Simulation summary

Compound, Symmetry, System, measured, Theory, Volume [Å³ per atom]
ScAl3N4, Cm, +1% biaxial strain in the (100) plane, -, PBE, 12
PtPd2IrSi4, Pm, -, -, LDA, 14
B1 scandium monosulfide, -, -1% biaxial strain in the (001) plane, unstrained ScS (Fm-3m): volume = 17.23 Å³/atom (diffraction), MACE-MPA-0 (machine-learned potential), 17
lithium oxide (Li2O), Pn-3m, -, Li2O (Fm-3m): volume = 8.26 Å³/atom (diffraction), vdW-DF-C09, 12
V2NbN3, P-3m1, -, -, SevenNet-l3i5 (machine-learned potential), 9
Eu3Co6Sn5, Immm, -, -, PBE+U, 20
Ti8BiO7, Cmmm, +1.2% biaxial strain in the (001) plane, -, PBE, 13
ZrWSe2S2, P3m1, -, -, PBE+D3(BJ), 21
HfTa2NbO8, Imm2, -3% uniaxial strain along [010], -, MACE-MPA-0 (machine-learned potential), 12
Ni2NBr, P-6m2, -, -, PBEsol, 12
HfMoN, P3m1, -, -, TPSS, 14
Pb4SnS2Te3, C2/m, +0.5% biaxial strain in the (001) plane, -, PBEsol, 30